DFT results

Q: What does DFT (PBEsol) give for thortveitite-type cobalt pyrophosphate (remark: without LO-TO splitting)?
A: The highest Γ-point phonon frequency is 1131 cm-1.

Q: What does optB88-vdW give for rhombohedral calcium cyanamide (space group R$\bar{3}$m) (remark: doubtful: it includes the strain energy of another functional's geometry)?
A: The ΔE$_{f}$ is -1.14 eV/atom.
In the lab, CaCN2 (R-3m) shows a formation enthalpy of -85 kcal/mol (298 K).

Task: estimate the mBEEF result for trigonal ZnRa$_{2}$F$_{6}$ (space group P$\bar{3}$m1).
Answer: volume per atom 16.0 A^3/atom

Q: What does r²SCAN+rVV10 give for monoclinic Zn$_{2}$Si$_{2}$P$_{3}$Sb (space group C2)?
A: The calculated minimum direct band gap is 1.138 eV.

Q: What does PET-OMAD-S (machine-learned potential) give for rhombohedral Zn$_{4}$HgSSe$_{4}$ (space group R3m)?
A: The softest optical mode frequency at q = 0 (negative if unstable) is 23.85 cm-1.

Q: What does BEEF-vdW give for triclinic KB$_{3}$S$_{5}$ (space group P1)?
A: The softest optical mode frequency at q = 0 (negative if unstable) is 70.50 cm-1.

Q: What does non-SCC DFTB (tight binding) give for orthorhombic silicon carbide (space group I2$_{1}$2$_{1}$2$_{1}$) (+0.5% biaxial strain in the (001) plane)?
A: The strain energy per atom is 0.600 meV atom⁻¹ and the average in-plane stress (tensile positive) is 1.622 GPa.

Q: What does evGW0@r²SCAN give for intermetallic KRbMg2Bi2 (space group P4mm)?
A: The calculated minimum direct band gap is 1.260 eV.

Task: estimate the DFT (PBEsol) result for CdTe (space group R3m) (remark: without LO-TO splitting).
Answer: highest Γ-point phonon frequency 159 cm-1
Experiment gives CdTe (F-43m) a highest zone-centre phonon of 141 cm⁻¹ (Raman scattering).

Task: estimate the PET-MAD-S 1.6+D3(BJ) (machine-learned potential) result for tetragonal ordered Hg$_{0.2}$Mg$_{0.8}$S (space group I$\bar{4}$m2).
Answer: volume per atom 23.0 A^3/atom

Task: estimate the PET-MAD-S 1.6 (machine-learned potential) result for tetragonal AgAuPtTi (space group I$\bar{4}$m2).
Answer: softest optical mode frequency at q = 0 (negative if unstable) 93.86 cm-1

Q: What does r²SCAN+D3(BJ) give for monoclinic As2Se3 (space group P21/c) (remark: without LO-TO splitting)?
A: The highest Γ-point phonon frequency is 284 cm-1.